With PET-MAD-S 1.6 (machine-learned potential), we obtain for WC-type tantalum(IV) carbide (remark: without LO-TO splitting) a highest zone-center phonon frequency of 432 cm⁻¹.

Calculations on an atomically thin sheet of MoSeTe (-0.75% in-plane uniaxial strain perpendicular to the shortest lattice vector) with PBE (remark: without LO-TO splitting) yield a highest zone-center phonon frequency of 316 cm⁻¹.

Calculations on C40 chromium disilicide with SevenNet-0 (machine-learned potential) (remark: without LO-TO splitting) yield a highest zone-center phonon frequency of 356 cm⁻¹. When it is measured, the highest zone-centre phonon is 456 cm⁻¹ (single crystal, 295 K, circularly polarised Raman).

With PBEsol, we obtain for rock-salt ZrN in Fm-3m (-2.4% uniaxial strain along [110]) (remark: without LO-TO splitting) a highest zone-center phonon frequency of 518 cm⁻¹.

Calculations on Ni3SeO6 in R3 with PET-OMat-S (machine-learned potential) (remark: not the ground state; without LO-TO splitting) yield a highest zone-center phonon frequency of 626 cm⁻¹.

Calculations on HgZnS2 in P3m1 with Stillinger-Weber (force field) (remark: without LO-TO splitting) yield a highest zone-center phonon frequency of 449 cm⁻¹.

With LDA, we obtain for MgZnO2 in P-4m2 (remark: without LO-TO splitting) a highest zone-center phonon frequency of 560 cm⁻¹.

Calculations on SnSiO4 in Cmmm ((001) biaxial strain, ε = -1%) with PBE (remark: without LO-TO splitting) yield a highest zone-center phonon frequency of 822 cm⁻¹.

Calculations on Fe2CoPt2 in I4mm with PET-OMat-S (machine-learned potential) (remark: without LO-TO splitting) yield a highest zone-center phonon frequency of 263 cm⁻¹.

Calculations on Ba3CaN2O in P4/mmm with MACE-MPA-0 (machine-learned potential) (remark: without LO-TO splitting) yield a highest zone-center phonon frequency of 367 cm⁻¹.

Calculations on Al4PAs3 in Amm2 ([001], [010] shear strain component = +3.6%) with MACE-MPA-0 (machine-learned potential) (remark: without LO-TO splitting) yield a highest zone-center phonon frequency of 384 cm⁻¹.

With PET-OMat-S (machine-learned potential), we obtain for RuCoNiAl6 in Imm2 (remark: without LO-TO splitting) a highest zone-center phonon frequency of 336 cm⁻¹.

Calculations on MgPb3 in Pm-3m with PBE (remark: without LO-TO splitting) yield a highest zone-center phonon frequency of 109 cm⁻¹.

With PBE, we obtain for W3MoO12 in P4 ((001) biaxial strain, ε = -0.75%) (remark: without LO-TO splitting) a highest zone-center phonon frequency of 1032 cm⁻¹.

With PBE+D3, we obtain for gallium monophosphide (uniaxial strain ε = -1% along [110]) (remark: without LO-TO splitting) a highest zone-center phonon frequency of 354 cm⁻¹. When unstrained GaP (zinc blende, F-43m) is measured, the highest zone-centre phonon is 367.3 cm⁻¹ (300 K, Raman scattering).

Calculations on Cs2LiSbI6 in Fm-3m (+1.5% biaxial strain in the (001) plane, other dimensions held) with PBEsol (remark: without LO-TO splitting) yield a highest zone-center phonon frequency of 207 cm⁻¹.